First-principles data

ZrNi2Si2 in I4/mmm, -1% biaxial strain in the (001) plane / vdW-DF / electronic DOS in a window of about ±0.2 eV centered on the Fermi energy: 0.614 states/eV per atom
Pd2AgCu3 in I4/mmm, No. 139 / r2SCAN / C33: 176.2 GPa / C44: 95.65 GPa / ν (Hill average): 0.375 / longitudinal wave velocity of the polycrystalline aggregate: 4.523 km s⁻¹ / transverse sound velocity v_t of the polycrystalline aggregate: 2.020 km s⁻¹ / θ_D from elastic constants: 284.6 K
Mn2FeCo in Amm2, No. 38, -0.5% biaxial strain in the (001) plane / r2SCAN / longest Co–X distance (X = first-shell neighbor): 2.515 Å / (001) out-of-plane strain: 0.379 %
RuPdGe2Si2 in R-3m, No. 166 / r2SCAN / formation enthalpy: -0.1 eV per atom
HgAt in Fm-3m, No. 225 / PBEsol / electronic DOS in a window of about ±0.2 eV centered on the Fermi energy: 0.601 states/eV per atom / average v_F: 7.307 10⁵ m/s
C5H5F3Zr in P2_1/m, No. 11, at 1.5 GPa / PET-MAD-S 1.6+D3(BJ) (machine-learned potential) / atomic volume: 10 Å³ per atom
La5Pb4 in C2/m, No. 12 / PBEsol (remark: without LO-TO splitting) / highest-frequency Γ mode without LO–TO splitting: 133 cm-1
C4O6 in P2_1/c, No. 14 / rVV10 / conduction-band effective mass: 0.74 m₀
Ta2PtSiGe in I4/m / PET-OMat-S (machine-learned potential) / K_0: 190 GPa
MgHgZnTe3 in Imm2, No. 44, +3.6% shear strain between [010] and [001] / PBEsol / conduction-band effective mass: 0.07 m₀
AuBiO2 in P2_1/m, No. 11 / rev-vdW-DF2 / K_0: 67 GPa
naphthalene (C10H8) / B3PW91 / theoretical VBM–CBM gap: 4.3 eV [expt.: band gap 5.5 eV (upper end of the quoted range of measured gaps)]